Q: What does r2SCAN give for Cu7Ag2 (P-31m)?
A: The volume is 12.8 A^3/atom.

Q: What does MACE-MPA-0 (machine-learned potential) give for AlGa (R-3m) (-1% isotropic strain within the (0001) plane)?
A: The volume is 17.2 A^3/atom.

Q: What does r2SCAN give for Li3SbS3 (R-3) (+2% isotropic strain within the (0001) plane) (remark: doubtful)?
A: The volume is 21.3 A^3/atom.

Task: estimate the PBEsol result for MgHg2Zn2Te5 (C2) (remark: doubtful: it relaxed to a cell whose proportions differ from the given one's by over 8%).
Answer: volume 31.6 A^3/atom

Task: estimate the PET-OMAD-S+D3(BJ) (machine-learned potential) result for RbHg2AlTe4 (I222) (remark: doubtful: it relaxed to a cell whose proportions differ from the given one's by over 8%).
Answer: volume 32.4 A^3/atom

Task: estimate the r2SCAN result for CsRhS2 (R-3m).
Answer: volume 22.5 A^3/atom

Task: estimate the HSE06 result for GdRu2Si2 (I4/mmm).
Answer: volume 16.6 A^3/atom

Q: What does PBEsol give for Sc2Ni2Zn (Immm) (-2.25% isotropic strain within the (010) plane)?
A: The volume is 15.0 A^3/atom.

Q: What does PBEsol give for AgAuAl2O4 (P-6m2)?
A: The volume is 11.0 A^3/atom.

Task: estimate the MACE-MPA-0 (machine-learned potential) result for Zr3NbAl2C2 (P-6m2).
Answer: volume 16.6 A^3/atom

Task: estimate the PET-OMat-S (machine-learned potential) result for Na2CdSiSeS3 (Cmc21).
Answer: volume 22.6 A^3/atom

Q: What does r2SCAN give for ZrNb2Pt (Ama2) (at 6 GPa)?
A: The volume is 17.6 A^3/atom.

Q: What does PET-OMAD-S (machine-learned potential) give for AgBi2S3Cl (P21/m) (+2% isotropic strain within the (001) plane)?
A: The volume is 22.9 A^3/atom.
Measurements on unstrained AgBi2S3Cl (P21/m) find a volume of 23.39 Å³/atom (diffraction).

Task: estimate the r2SCAN result for MnAu3In (P21/m).
Answer: volume 17.9 A^3/atom

Task: estimate the GFN1-xTB (tight binding) result for C3Si (Imm2).
Answer: volume 9.5 A^3/atom

Q: What does r2SCAN give for Ta6VFe (Pmmm)?
A: The volume is 16.6 A^3/atom.

Q: What does r2SCAN give for VCu8 (I4/mmm) (remark: not the ground state)?
A: The volume is 11.9 A^3/atom.

Task: estimate the PBEsol+D3(BJ) result for InAl3Te4 (P63mc).
Answer: volume 29.7 A^3/atom

Q: What does EAM (force field) give for Co2NiAl5 (I4mm) (-2.4% axial strain in the [100] direction)?
A: The volume is 12.2 A^3/atom.

Task: estimate the r2SCAN+D3(BJ) result for 1T-TiSe2 (+0.75% axial strain in the [1-100] direction).
Answer: volume 21.9 A^3/atom
Experiment gives unstrained TiSe2 (P-3m1) a volume of 21.80 Å³/atom (diffraction).

Task: estimate the PBEsol result for PbS2 (Pnma).
Answer: volume 26.0 A^3/atom

Task: estimate the r2SCAN+rVV10 result for Li2BaSiO4 (I-42m) (-1% isotropic strain within the (100) plane).
Answer: volume 12.1 A^3/atom
As measured, unstrained Li2BaSiO4 (P63cm) has a volume of 12.55 Å³/atom (298 K, diffraction).

Task: estimate the r2SCAN result for Al4N2AsSb (Pmm2) (remark: doubtful: the k-mesh, or the interpolation on it, may be too coarse).
Answer: volume 16.5 A^3/atom

Q: What does HISS give for TiSiGe (Amm2) (-0.75% biaxial strain in the (010) plane)?
A: The volume is 14.5 A^3/atom.

Task: estimate the PBEsol result for In2Zr2Se3S3 (Pm) (+1% isotropic strain within the (001) plane).
Answer: volume 23.5 A^3/atom

Task: estimate the HSE06+D3(BJ) result for C10H2F4O2S (P-1) (at 1 GPa).
Answer: volume 11.2 A^3/atom
Experimentally, C10H2F4O2S (P-1) at ambient pressure has a volume of 11.88 Å³/atom (120 K, diffraction).

Task: estimate the HSE06 result for Co3Al2B2 (Cmmm).
Answer: volume 9.5 A^3/atom

Q: What does r2SCAN give for Mn3WO6 (R-3) (-0.5% axial strain in the [11-20] direction) (remark: not the ground state)?
A: The volume is 11.8 A^3/atom.
Measurements on unstrained Mn3WO6 (R-3) find a volume of 11.96 Å³/atom (diffraction).

Task: estimate the PBEsol result for PtCo3Al4 (Im-3m).
Answer: volume 12.2 A^3/atom

Task: estimate the PET-MAD-S 1.6 (machine-learned potential) result for In5AlP6 (C2/m).
Answer: volume 19.9 A^3/atom

Q: What does PET-OMat-S (machine-learned potential) give for Fe4CoSe8 (C2/m)?
A: The volume is 17.2 A^3/atom.

Task: estimate the BEEF-vdW result for Hf3Co4Ge4 (Immm).
Answer: volume 14.9 A^3/atom